DFT results

crystal	space group	case	experiment	method	result
WSi₃O₈	#12	-	-	PET-OMat-S (machine-learned potential)	GH 155.9 GPa; E_Hill 392.0 GPa; Poisson's ratio from the Hill-averaged bulk and shear moduli 0.257; vL (polycrystal) 8.861 km/s; transverse elastic wave velocity in the polycrystal 5.068 km/s; Debye temperature from elastic constants 805.1 K
NiMnFe₂	#166	-	-	SevenNet-0 (machine-learned potential)	GH 69.83 GPa; E_Hill 184.7 GPa; second-order elastic constant C11 309.6 GPa; second-order elastic constant C12 95.83 GPa; second-order elastic constant C13 79.48 GPa; second-order elastic constant C33 447.6 GPa
cubic cesium calcium tribromide	-	-	-	PBE	GH 10.63 GPa; E_Hill 26.99 GPa; second-order elastic constant C11 41.48 GPa; second-order elastic constant C12 8.58 GPa; second-order elastic constant C44 7.88 GPa
GaInSbAs	#24	-	-	PBE	GH 26.42 GPa; E_Hill 66.55 GPa; Poisson's ratio from the Hill-averaged bulk and shear moduli 0.260; empirical Vickers hardness estimate 3.989 GPa; vL (polycrystal) 3.909 km/s; transverse elastic wave velocity in the polycrystal 2.228 km/s
Al₂InP₃	#119	in the unit cell of InAl₂As₃	-	PET-OMAD-S (machine-learned potential)	GH 35.40 GPa; E_Hill 84.77 GPa; second-order elastic constant C11 100.6 GPa; second-order elastic constant C12 10.97 GPa; second-order elastic constant C13 29.07 GPa; second-order elastic constant C33 80.98 GPa
wurtzite indium monophosphide	#186	-	InP (F-43m): shear modulus 34.3 GPa (isotropic average of measured elastic constants), Young's modulus 89 GPa	PBE	GH 30.82 GPa; E_Hill 78.83 GPa; second-order elastic constant C11 104.0 GPa; second-order elastic constant C12 42.23 GPa; second-order elastic constant C13 30.78 GPa
SnTiSr₂O₆	#123	-	-	rigid-ion Morse (force field)	GH 95.42 GPa; E_Hill 239.0 GPa; second-order elastic constant C11 270.9 GPa; second-order elastic constant C12 102.6 GPa; second-order elastic constant C13 105.8 GPa; second-order elastic constant C33 278.1 GPa
TaY₃O₇	#65	-	-	SevenNet-l3i5 (machine-learned potential)	GH 83.66 GPa; E_Hill 213.2 GPa; Poisson's ratio from the Hill-averaged bulk and shear moduli 0.274; vL (polycrystal) 6.633 km/s; transverse elastic wave velocity in the polycrystal 3.701 km/s; Debye temperature from elastic constants 511.1 K
Ti₂HfSiO₈	#10	-	-	SevenNet-l3i5 (machine-learned potential)	GH 106.3 GPa; E_Hill 275.4 GPa
Pd₂CoTi₃Ge₃	#38	-	-	MACE-MPA-0 (machine-learned potential)	GH 64.98 GPa; E_Hill 170.7 GPa
VZrF₆	#225	-	-	PBE	GH 33.80 GPa; E_Hill 88.73 GPa; second-order elastic constant C11 209.8 GPa; second-order elastic constant C12 13.37 GPa; second-order elastic constant C44 13.31 GPa; max. atomic spin moment ms 2.591 Bohr magnetons
HgAu₂SiTe₄	#121	-	-	r2SCAN	GH 15.71 GPa; E_Hill 42.83 GPa; second-order elastic constant C11 66.21 GPa; second-order elastic constant C12 44.34 GPa; second-order elastic constant C13 46.77 GPa; second-order elastic constant C33 61.12 GPa